Computed values

Formula, Space group, System, Functional, Remark, Result, experiment
ordered Si0.3Ge0.7, "R3m, no. 160", "neutral V_Si (site 3 of 3), 40-atom simulation cell, Si-rich chemical potentials", SevenNet-0 (machine-learned potential), -, formation energy 1.15 eV, -
RuRh, "R-3m, no. 166", "neutral V_Ru, 32-atom supercell", PBE, -, average displacement of first-nearest-neighbor atoms away from the defect site -0.018 Å; maximum host-atom displacement 0.027 Å, -
(11-20) ordered In0.5Ga0.5P surface, "P3m1, no. 156", 4.0 Å thick film, HSE06, -, electron affinity χ 3.46 eV, -
HfSnSi2O8, "P1, no. 1", -, PBE, -, E_f -2.54 eV atom⁻¹, -
ordered HfSTe0.75Se0.25, -, isolated sheet, RPBE, doubtful: it includes the strain energy of another functional's geometry, enthalpy of mixing from the two-dimensional end members HfSSe and HfSTe of the same structure type -0.135 meV atom⁻¹, -
(110) TlAs surface, "F-43m, no. 216", 11.2 Å thick film, PBEsol, -, IP 4.58 eV, -
MoSSe, "P-3m1, no. 164", "isolated sheet, 3-layer-thick film", HSE06@PBE, -, calculated band gap 1.22 eV, "MoSSe (P3m1): band gap = 1.96 eV (film, 1 layer, 13 K, scanning tunnelling spectroscopy)"
HfB2, "P-3m1, no. 164", "La_Hf, 1 out of 18", r2SCAN, -, mean density of states in a window of roughly ±0.4 eV centred on EF 0.070 states/eV per atom, -
(100) CuSnO2 surface, "I4mm, no. 107", 5.8 Å thick film, PBEsol, -, net magnetic moment μ 0.00 μ_B/atom, -
In5Sb4Bi, Imm2, -, PBEsol, -, lattice constant a 4.658 Å; b 23.20 Å; c lattice constant 6.536 Å, -
PdAu3, -, "(111) film, about 9 Å thick, with Fe for the outermost Au", LDA (VWN), doubtful, mean density of states in a window of roughly ±0.2 eV centred on EF 0.796 states/eV per atom, -
TaNb2N3, "P-62m, no. 189", "neutral Nb_Ta, 36-atom supercell", PBE, -, mean density of states in a window of roughly ±0.4 eV centred on EF 0.101 states/eV per atom, -
TeSe, "C2, no. 5", "Bi_Te (site 1 of 2), Bi doping level: 5.56%", PBEsol, -, lattice constant a 13.13 Å; b 4.150 Å; c lattice constant 7.376 Å; mean distance between the dopant and its 2 nearest neighbours 2.792 Å; atomic volume change ΔΩ/Ω0 0.604 %, -
ordered Hf0.5Zr0.25Ti0.25N, "I4/mmm, no. 139", "O_N (next to 2 Hf, 2 Ti and 2 Zr), 1 out of 16", PBEsol, -, lattice constant a 4.459 Å; c lattice constant 8.885 Å; mean distance between the dopant and its 6 nearest neighbours 2.323 Å; atomic volume change ΔΩ/Ω0 0.208 %, -
Ga5AlN6, "P3m1, no. 156", "O_N (site 6 of 6), O doping level: 16.7%", PBEsol, -, lattice constant a 3.184 Å; c lattice constant 15.76 Å; mean distance between the dopant and its 4 nearest neighbours 2.034 Å; atomic volume change ΔΩ/Ω0 2.850 %, -
TlYS2, "R-3m, no. 166", -, LDA, -, calculated smallest direct gap 2.297 eV, -
Si2CGe, R3m, "(11-20) surface, 5.3 Å film", PW91, -, mean density of states in a window of roughly ±0.2 eV centred on EF 0.469 states/eV per atom, -
GaAlN2, P4/mmm, -, HSE06@PBE, -, calculated band gap 2.35 eV, -
rhombohedral KNbO3, "R3m, no. 160", "Sr_K, Sr doping level: 25%", PBEsol, doubtful, net spin magnetic moment per cell 0.000 μB; highest spin moment of any atom 0.000 μB, -
(100) GaNbO4 surface, "C2/m, no. 12", 17.9 Å thick film, HSE06@PBE, -, IP 8.94 eV, -
(0001) SnO2 surface, "P3221, no. 154", 12.5 Å thick film, r2SCAN, -, calculated band gap 2.11 eV, "bulk SnO2 (tetragonal, P42/mnm): band gap = 3.6 eV"
Ge3C, "R3m, no. 160", -, PBEsol, -, calculated band gap 0.00 eV, -
BiSb3Se3Te3, -, "neutral Se_Sb (next to 3 Se) in a sheet, 20-atom supercell", PBE, doubtful, workfunction 5.22 eV, -
ordered PdTe0.75Se0.25S, "P1, no. 1", -, PBEsol, -, density 6.710 g/cm3; mean nearest-neighbor separation 2.366 Å; lattice constant a 5.844 Å; b 5.939 Å; c lattice constant 7.242 Å; average distance between Se and its 3 nearest neighbours 2.425 Å, -